First-principles data

2H-silver indium oxide / DFT-PBEsol / atomic volume 14.6 Å3/atom [observed: AgInO2 (R-3m): volume = 14.63 Å³/atom (diffraction)]
ZrPt2S2Se4 in P3m1 / vdW-DF2 / atomic volume 24.8 Å3/atom
HfMoGa intermetallic in I4mm, no. 107 / PET-OMat-S (machine-learned potential) / atomic volume 17.4 Å3/atom
rubidium ozonide (RbO<sub>3</sub>) in P2<sub>1</sub>, no. 4 / DFT-r2SCAN / atomic volume 16.9 Å3/atom
Ta3Ru in Immm / r2SCAN+D3(BJ)+SOC / atomic volume 16.6 Å3/atom
yttrium zirconium arsenide (Y<sub>2</sub>ZrAs<sub>3</sub>) in I4/mmm, no. 139 / N12 / atomic volume 21.6 Å3/atom
Li<sub>2</sub>InAlSeS<sub>3</sub> in P1, no. 1 / DFT-PBEsol / atomic volume 21.7 Å3/atom
scandium indium sulfide (Sc<sub>2</sub>InS) in C2/m, no. 12 / DFT-PBEsol / atomic volume 20.2 Å3/atom